Calculated properties

Ta2AlC MAX phase (space group P63/mmc) by r2SCAN → electronic DOS in a window of about ±0.2 eV centered on the Fermi energy 0.316 states/eV per atom, Hill shear modulus 129.7 GPa, VRH-averaged elastic modulus E 322.2 GPa, elastic stiffness coefficient c11 358.6 GPa, elastic stiffness coefficient c12 135.4 GPa, elastic stiffness coefficient c13 133.8 GPa [experiment: shear modulus 121 GPa (polycrystal, experiment), Young's modulus 292 GPa (polycrystal, experiment)]